Y2CuInSe4 (No. 63) by HSE06 hybrid DFT => computed electronic band gap 1.06 eV
AlPO4·H2O (No. 1) by DD-r²SCANH => DD-r2SCANH minimum direct gap minus fundamental gap 0.01 eV
CdNiO3 (No. 194) by r²SCAN+U => V/N 10.7 A^3/atom
FeCr(BO3)2 (No. 148), transition: Curie by r2SCAN meta-GGA => energy of the disordered local moment (DLM) state above the ordered state 47 meV per spin, fraction of the local moment magnitude retained in the spin-disordered state 101 %, P(spin-disordered) − P(spin-ordered) 0.7 GPa
O3-KCrO2 by r2SCAN meta-GGA => V/N 11.9 A^3/atom; vs measured: volume = 11.97 Å³/atom (diffraction)
LiNdBi6 (No. 225) by r2SCAN meta-GGA (remark: 4f moments left out) => magnetic moment per atom 0.00 μB per atom
BaSbBr (No. 62) by DFT (PBE) => computed smallest direct band-gap energy Eg,dir 0.80 eV
ThTi2H6 (R-3m) by DFT (PBEsol) => D_calc 7.04 g/cc, N(EF) 0.33 per eV per atom
La2O2(SO4) (No. 121) by r2SCAN meta-GGA => V/N 14.9 A^3/atom
KTa(BO3)2 (R-3m) by HSE06 hybrid DFT => computed electronic band gap 4.56 eV
Lu3BiPd2N3 (No. 123) by DFT (PBE) => ΔEf -1.17 eV per atom
LiAuCl2 (R-3m) by PBEsol, on the structure from HSE06+D3, of the electrons alone => refractive index calculated with the PBEsol functional 2.081, PBEsol birefringence 0.218
Li3Fe2O5 (No. 2) by r²SCAN+U => D_calc 4.05 g/cc, energy above the convex hull of competing phases 18 meV per atom
CuAlPN3 (C2221) by PBEsol, at 300 K with vibrations => vibrationally corrected PBEsol equilibrium volume at 300 K 9.87 A^3/atom
CsBa4Au3Sb2 (R3m) by r²SCAN+rVV10 => incompressibility 31 GPa
Hg5Ga2Ge2Se11 (No. 1) by r2SCAN meta-GGA => ΔEf -0.36 eV per atom